First-principles data

CrSb2 in Pnn2, -3.6% uniaxial strain along [010], other dimensions held by DFT-PBEsol => density of states within about 0.4 eV of the Fermi energy 0.378 states/eV per atom, largest on-site spin moment 2.359 μ_B, ΔE vs. the undeformed cell 16.46 meV atom⁻¹, uniaxial stress (tension positive) -6.884 GPa [measured: unstrained CrSb2 (orthorhombic marcasite, Pnnm): ordered moment = 1.9 μB (for Cr, neutron diffraction)]